First-principles data

1. corundum-type Mg4Ta2O9 in P-3c1: PBEsol volume 10.8 Å³/atom; vs lab value: volume = 10.82 Å³/atom (diffraction)
2. NbWV₂O₈ in P2/m, +1% uniaxial strain along [100]: PBE volume 11.0 Å³/atom
3. BiGaO₃ in I4/mcm: PBE volume 12.0 Å³/atom
4. Cd₃GaN in Pm3̄m: LAK volume 20.6 Å³/atom
5. Cd₂HgS₂Se in Cm: LDA volume 25.1 Å³/atom
6. ordered Cu₂Cd₀.₅Zn₀.₅SnS₄ in P4̄2m, -1% biaxial strain in the (001) plane: PET-MAD-S 1.6 (machine-learned potential) volume 20.4 Å³/atom
7. R8 Ge in R-3: PW91 volume 21.8 Å³/atom; vs lab value: Ge (Fd-3m): volume = 22.63 Å³/atom (diffraction)
8. AlBAs₂ in P6̄m2: LDA volume 17.4 Å³/atom
9. ZrTi₂N₂O in I4mm, +1% biaxial strain in the (100) plane: r²SCAN volume 10.7 Å³/atom
10. ZrGeSi₂O₈ in P3, at 2 GPa: MACE-MPA-0 (machine-learned potential) volume 17.8 Å³/atom
11. NbMoN₂ in Pmm2: PBEsol volume 10.3 Å³/atom
12. CdZnSSe in P3m1, +1% biaxial strain in the (0001) plane: PBEsol volume 24.4 Å³/atom
13. Li₂CdPb in P6̄m2: SCAN volume 21.8 Å³/atom; vs lab value: Li2CdPb (F-43m): volume = 19.97 Å³/atom (diffraction)
14. ordered Ta₀.₅Nb₀.₅As₀.₅P₀.₅ in Imm2, -1% uniaxial strain along [100]: PET-OMat-S (machine-learned potential) volume 16.8 Å³/atom
15. cubic CaTiO3 in Pm-3m, at 6 GPa: PBEsol volume 11.1 Å³/atom; vs lab value: CaTiO3 (Pnma) at ambient pressure: volume = 11.17 Å³/atom (diffraction)
16. CSi₃ in Pmma: PBE volume 15.8 Å³/atom
17. ordered Cd₀.₂Zn₀.₈O in Cm: PET-OMat-S (machine-learned potential) volume 13.2 Å³/atom
18. ordered Ta₀.₇₅Nb₀.₂₅NO in Cm: rSCAN volume 13.6 Å³/atom
19. PbCd₃Te₄ in R3m: r²SCAN volume 38.1 Å³/atom
20. Ga7AlAs8 in Cm, -1% biaxial strain in the (100) plane: GFN1-xTB (tight binding) volume 23.4 Å³/atom
21. In₃As₂Sb in P3m1: PET-OMat-S (machine-learned potential) volume 31.9 Å³/atom
22. ordered Sc₀.₆Al₀.₄N in R3̄m, -1.5% uniaxial strain along [0001]: PET-MAD-S 1.6 (machine-learned potential) volume 9.9 Å³/atom
23. Nb₃ZrO₈ in Cmmm, +2.4% biaxial strain in the (010) plane: SevenNet-l3i5 (machine-learned potential) volume 11.2 Å³/atom
24. orthorhombic BaTiO₃: rigid-ion Morse (force field) (remark: doubtful) volume 12.8 Å³/atom; vs lab value: volume = 12.87 Å³/atom (diffraction)
25. beta-BeO, +2% biaxial strain in the (001) plane: PBE volume 7.5 Å³/atom; vs lab value: unstrained BeO (P42/mnm): volume = 6.97 Å³/atom (diffraction)
26. Cu6SnSi in Pmm2, +1.2% uniaxial strain along [010]: PET-OMAD-S (machine-learned potential) volume 12.7 Å³/atom
27. ordered Sn₀.₅Si₀.₅O₂ in Pmn2₁: vdW-DF-C09 volume 10.1 Å³/atom
28. zinc-blende CuCl in F-43m, +4.5% uniaxial strain along [110]: GFN1-xTB (tight binding) volume 21.0 Å³/atom; vs lab value: unstrained CuCl (F-43m): volume = 19.90 Å³/atom (diffraction)
29. InGa₃Al₂P₂As₄ in P1, +2% uniaxial strain along [100]: GFN1-xTB (tight binding) volume 23.2 Å³/atom
30. GeS in Fm3̄m: rVV10 volume 20.9 Å³/atom; vs lab value: GeS (Pnma): volume = 20.48 Å³/atom (diffraction)
31. ordered Sn₀.₂₅Ge₀.₇₅O₂ in P2: rigid-ion Morse (force field) volume 9.9 Å³/atom
32. NbWCr₂N₂ in P4/nmm, +0.75% biaxial strain in the (100) plane: PBEsol volume 10.8 Å³/atom